formula  space group  method  result  experiment
InTi5Te8  C2/m, no. 12  r2SCAN+rVV10  Ti–Te nearest-neighbor distance 2.69 Å; In–Te nearest-neighbor distance 3.62 Å  -
ScNb2Ru5B2  Cmmm, no. 65  r2SCAN meta-GGA  average interband ε₂ between 800 and 2500 nm 18  -
CaSi2B2O8  P-1, no. 2  r2SCAN + SOC  spin splitting ΔEVB 0.00 meV; linear-in-k valence-band spin-splitting parameter 0.00 eV Å; CB spin splitting 0.00 meV; linear spin-splitting coefficient of the conduction band 0.00 eV Å  -
SmRuGe  Pnma, no. 62  r2SCAN meta-GGA  shear modulus 51.0 GPa; Young's modulus of elasticity 135 GPa; Poisson coefficient 0.32; density 9.32 g/cc; K 124 GPa; universal anisotropy index A^U 0.36  -
SrLaCoFeO6  Cm, no. 8  HSE06 hybrid DFT  largest magnitude of the magnetisation integrated over one Fe-centred atomic sphere 3.85 μB; largest magnitude of the magnetisation integrated over one Co-centred atomic sphere 1.46 μB  -
CoPt3  I4/mmm, no. 139  r2SCAN meta-GGA  site-resolved magnetic moment (Co) 2.23 μB  CoPt3 (Pm-3m): ordered moment 1.64 μB (for Co, polarized neutron diffraction)
CuH10C10P2O2I  C2, no. 5  r2SCAN+rVV10  conduction-band effective mass 4.20 m₀  -
Ba3GaSb3  Pnma, no. 62  r2SCAN+rVV10  average QTAIM atomic volume of Ba 31.0 Å3; average QTAIM atomic volume of Ga 18.9 Å3; average QTAIM atomic volume of Sb 52.0 Å3  -
RbCu4S3  P4/mmm  r2SCAN meta-GGA  Cu 3d PDOS at EF (states/eV/Cu atom) 0.44; S 3p PDOS at EF (states/eV/S atom) 0.59  -
V2WMoC3  Cm, no. 8  r2SCAN meta-GGA  real part of the dielectric function at 633 nm 0.78; absorptive part ε2 of the complex permittivity for 633 nm light 22  -
BeCdGe2P4  I-4, no. 82  r2SCAN shifted to the HSE06 gap  refractive index for 589 nm light polarised normal to the c axis 3.57; refractive index at 589 nm for light polarized along c 3.65  -
ThCd2Pb  P4/mmm  r2SCAN meta-GGA  minimum Cd–Cd interatomic distance 3.27 Å; Th–Pb nearest-neighbor distance 3.27 Å  -
La2RhIr3  R-3m, no. 166  r2SCAN meta-GGA  ΔEf -0.77 eV per atom  -
Rb5InI6  C2/m  r2SCAN+rVV10  me* at 3° from a 0.81 m₀; me* along b 0.86 m₀; electron effective mass at 3° from c* 2.4 m₀  -
CsMg4SbAs2  P4/mmm  r2SCAN+rVV10  magnitude of CQ(Mg) 9.69 MHz; highest ν_NQR(Mg) 2.87 MHz; principal component of the electric field gradient at the antimony site 6.32 ×10²¹ V/m²; quadrupole asymmetry parameter for antimony 0.00; magnitude of CQ(Sb) 83.0 MHz; highest ν_NQR(Sb) 24.9 MHz  -
SrNi2Cu  R3m, no. 160  r2SCAN meta-GGA  ΔEf -0.03 eV per atom  -